Computed values

* KFeTe₂ in C2/c, no. 15, (010) biaxial strain, ε = -1.5%: hybrid DFT (HSE06) magnetic moment 0.00 μB/atom
* SnHfSi₂O₈ in Pm, no. 6: MACE-MPA-0 (machine-learned potential) (remark: without LO-TO splitting) highest zone-center phonon 853 cm-1
* Ce₂BiO₂ in I4/mmm, no. 139, (100) biaxial strain, ε = +1.5%: DFT-PBE density of states within about 0.2 eV of the Fermi level 0.186 states/eV per atom, spin polarisation near the Fermi level 4.53 %, largest spin moment on one atom 1.029 μB
* PbSi₃C₂Ge₂ in Pm, no. 6: DFT (r2SCAN) density of states within about 0.2 eV of the Fermi level 0.028 states/eV per atom
* Li₂AuGa in F4̄3m, no. 216: MACE-MPA-0 (machine-learned potential) (remark: without LO-TO splitting) highest zone-center phonon 372 cm-1
* SrRuPt in Imma: DFT-PBEsol formation energy -0.25 eV/atom
* MnP-type NiSi in Pnma, no. 62: PW91 density of states within about 0.2 eV of the Fermi level 0.288 states/eV per atom
* hcp Ta in P6₃/mmc, no. 194: MACE-MPA-0 (machine-learned potential) volume 18.6 Å³/atom [experimental value: Ta (P-421m): volume = 18.44 Å³/atom (295 K, diffraction)]
* antifluorite Na₂S: DFT (r2SCAN) volume 22.8 Å³/atom [experimental value: volume = 23.39 Å³/atom (diffraction)]
* PbH2GeO4 in I-42d, at 6 GPa: AM05 calculated smallest direct gap 4.130 eV
* gamma-P₃N₅ in Imm2, no. 44, (001) biaxial strain, ε = -2.4%: DFT (LDA) energy relative to the unstrained cell 20.55 meV/atom, mean in-plane stress, positive in tension -15.38 GPa
* FeGeO₃ in C2/c, no. 15, (001) biaxial strain, ε = +1.5%: DFT-PBE volume 12.5 Å³/atom [experimental value: unstrained FeGeO3 (C2/c): volume = 11.36 Å³/atom (diffraction)]
* NbZrCN in P4/mmm, at 4 GPa: DFT-PBEsol density of states at the Fermi level 0.344 states/eV per atom, mean Fermi velocity 8.016 10⁵ m/s
* CaSnZr₂S₆ in P4/mmm, no. 123: SevenNet-l3i5 (machine-learned potential) volume 24.7 Å³/atom
* TaNb₂SbO₁₀ in P4mm, no. 99: DFT-PBE hole mass (harmonic mean over directions) 1.504 m_e
* Ca₂TiZrO₆ in P4/mmm, no. 123: DFT-PBEsol (remark: doubtful) hole mass (harmonic mean over directions) 1.252 m_e
* Pd in Fm-3m: DFT-PBEsol elastic constant C44 84.07 GPa [experimental value: C44 = 71.7 GPa (single crystal)]
* SnGe3Se4 in Cm: TPSS (remark: doubtful: it includes the strain energy of another functional's geometry) formation energy -0.31 eV/atom
* AgInOS in P3m1, at 4 GPa: DFT-PBE volume 19.1 Å³/atom
* Th₂SbN₂ in I4/mmm, no. 139, ε_biax = -3% in the (001) plane, all other strains zero: DFT-PBEsol density of states within about 0.2 eV of the Fermi level 0.218 states/eV per atom, energy relative to the unstrained cell 30.08 meV/atom, mean in-plane stress, positive in tension -7.781 GPa
* Ge₄Si₃C₃ in R3m, no. 160, external pressure of 3 GPa: DFT-PBEsol density of states within about 0.2 eV of the Fermi level 0.275 states/eV per atom
* Fe₂Co₃Pt in Cmmm, no. 65, -3% [001] uniaxial strain: DFT-PBE density of states within about 0.2 eV of the Fermi level 0.819 states/eV per atom, spin polarisation near the Fermi level -61.70 %, largest spin moment on one atom 2.746 μB
* Bi₅SbSe₂Te₇ in P3m1, no. 156, (0001) biaxial strain, ε = +0.5%: rVV10 energy relative to the unstrained cell 0.333 meV/atom, mean in-plane stress, positive in tension 0.311 GPa
* LaSbN2I2 in Pmm2, at 2 GPa: vdW-DF (remark: doubtful) density of states within about 0.2 eV of the Fermi level 0.449 states/eV per atom